Q: What does HSE06 hybrid DFT give for SnPbSeTe [No. 129]?
A: The theoretical direct gap Eg,dir is 0.287 eV.

Task: estimate the HSE06@PBE result for a (10-10)-oriented surface of MgS [No. 186] (6.9 Å thick).
Answer: theoretical direct gap Eg,dir 4.237 eV

Q: What does HSE06 hybrid DFT give for a two-dimensional structure of BiSbTe₃ [No. 160] (2-layer slab)?
A: The theoretical direct gap Eg,dir is 0.734 eV.

Task: estimate the AM05 result for a (010)-oriented surface of Sc₂In₂AlN₅ [No. 44] (6.9 Å thick).
Answer: theoretical direct gap Eg,dir 0.952 eV

Q: What does HSE06@PBE give for a (11-20)-oriented surface of InAlN₂ [No. 156] (6.6 Å thick)?
A: The theoretical direct gap Eg,dir is 1.912 eV.
When Al0.5In0.5N (alloy, wurtzite, P63mc) is measured, the optical gap is 2.56 eV (film, sputtered on sapphire, degenerate n-type 10^20-10^21 cm-3, Burstein-Moss shifted).

Task: estimate the HSE03 result for a two-dimensional structure of InSe [No. 160] (3-layer slab).
Answer: theoretical direct gap Eg,dir 1.412 eV
Experimentally, bulk InSe (rhombohedral, R3m) has a smallest direct gap of 1.35 eV.

Q: What does HSE06 hybrid DFT give for HgCd₂S₂Se [No. 156]?
A: The theoretical direct gap Eg,dir is 0.853 eV.

Task: estimate the PBE+D3(BJ) result for the (100) surface of In2GaAs3 [I-4m2] (6.3 Å film).
Answer: theoretical direct gap Eg,dir 0.762 eV

Q: What does DFT-LDA give for a two-dimensional structure of InGaS₂ [No. 186] (2-layer slab)?
A: The theoretical direct gap Eg,dir is 1.337 eV.

Q: What does HSE06@PBE give for a (100) thin film of InGaO₃ (approximately 13 Å thick, indexed in the ordered unit cell, with Al on the outermost In sites)?
A: The theoretical direct gap Eg,dir is 3.669 eV.

Task: estimate the PBE+D3(BJ) result for Re3Te2Se2Br [P-1].
Answer: theoretical direct gap Eg,dir 0.795 eV

Q: What does HSE06 hybrid DFT give for Mg₂ZnO₃ [No. 164]?
A: The theoretical direct gap Eg,dir is 5.014 eV.

Task: estimate the HSE06@PBE result for the (110) surface of cristobalite-like GeSe2 [I-42d] (12.2 Å film).
Answer: theoretical direct gap Eg,dir 2.395 eV
As measured, bulk GeSe2 (P21/c) has a band gap of 2.5 eV (crystalline).

Q: What does HSE06 hybrid DFT give for a (110) film of AlAs (about 14 Å thick, with P for the outermost As)?
A: The theoretical direct gap Eg,dir is 2.082 eV.

Q: What does HSE06@PBE give for β-NaFeO2-type ZnGeN₂?
A: The theoretical direct gap Eg,dir is 3.260 eV.
Measurements on it find a band gap of 3.4 eV (vapor-liquid-solid grown, photoluminescence).

Task: estimate the DFT-LDA result for a two-dimensional structure of Ga₂SeS [No. 156] (3-layer slab).
Answer: theoretical direct gap Eg,dir 1.375 eV

Task: estimate the HSEsol result for CsNaF₂ [No. 166].
Answer: theoretical direct gap Eg,dir 7.283 eV

Q: What does revPBE give for the (100) surface of stishovite (SiO2) [P42/mnm] (10.5 Å film)?
A: The theoretical direct gap Eg,dir is 4.696 eV.
In experiments on bulk SiO2 (P42/mnm), the optical gap is 8.75 eV (single crystal, 290 K, optical absorption threshold).

Q: What does GGA-PBEsol give for a (10-10) thin film of BaCl₂ (ca. 14 Å thick, outermost chlorine exchanged for fluorine)?
A: The theoretical direct gap Eg,dir is 4.787 eV.

Task: estimate the GGA-PBE result for a (001)-oriented surface of rock-salt SnSe [No. 225] (9.0 Å thick).
Answer: theoretical direct gap Eg,dir 0.391 eV
As measured, bulk SnSe (orthorhombic (GeS-type, Pnma)) has a smallest direct gap of 1.07 eV (single crystal, 20 K, photoreflectance).

Task: estimate the HSE06 hybrid DFT result for a (001)-oriented surface of rock-salt KF (21.3 Å thick).
Answer: theoretical direct gap Eg,dir 6.738 eV
Measurements on bulk KF (rocksalt, Fm-3m) find a band gap of 10.7 eV.

Q: What does HSE06@PBE give for a two-dimensional structure of In₂SeS [No. 160] (2-layer slab)?
A: The theoretical direct gap Eg,dir is 1.851 eV.

Task: estimate the r²SCAN+rVV10 result for a two-dimensional structure of MoSSe [No. 12] (thickness 1 layer).
Answer: theoretical direct gap Eg,dir 1.780 eV

Task: estimate the DFT-LDA result for a two-dimensional structure of BN [No. 187] (2-layer slab).
Answer: theoretical direct gap Eg,dir 4.422 eV
When BN (hexagonal (h-BN), P63/mmc) is measured, the smallest direct gap is 6.4 eV (film, 300 K, photocurrent spectroscopy).

Q: What does DFT-LDA give for a (100)-oriented surface of Ga₄AlPAs₄ [No. 119] (8.0 Å thick)?
A: The theoretical direct gap Eg,dir is 1.192 eV.

Q: What does LAK give for a (110) film of GaN (about 8 Å thick, with B for the outermost Ga)?
A: The theoretical direct gap Eg,dir is 1.878 eV.

Q: What does GGA-PBE give for cristobalite-type GeO₂ [No. 92]?
A: The theoretical direct gap Eg,dir is 3.118 eV.
In the lab, GeO2 (rutile, P42/mnm) shows a band gap of 4.68 eV (10 K, optical absorption).

Task: estimate the HSE06 hybrid DFT result for 3R-ZnIn₂S₄.
Answer: theoretical direct gap Eg,dir 1.197 eV
In experiments on it, the band gap is 2.86 eV (single crystal, optical absorption at room temperature).

Task: estimate the GGA-PBEsol result for a (10-10)-oriented surface of wurtzite MgTe [No. 186] (15.8 Å thick).
Answer: theoretical direct gap Eg,dir 2.401 eV
When bulk MgTe (β, wurtzite, P63mc) is measured, the band gap is 3.49 eV (direct).

Task: estimate the rev-vdW-DF2 result for a (10-10)-oriented surface of MgZnO₂ [No. 166] (5.2 Å thick).
Answer: theoretical direct gap Eg,dir 0.601 eV
Experiment gives MgZnO2 (alloy, P63mc) a band gap of 4.5 eV (film).

Q: What does HSE06@PBE give for a (100)-oriented surface of Cd₃SSeTe [No. 44] (4.4 Å thick)?
A: The theoretical direct gap Eg,dir is 2.327 eV.

Q: What does HSE06@PBE give for a (010)-oriented surface of Ge₅S₂Te₃ [No. 8] (4.0 Å thick)?
A: The theoretical direct gap Eg,dir is 2.002 eV.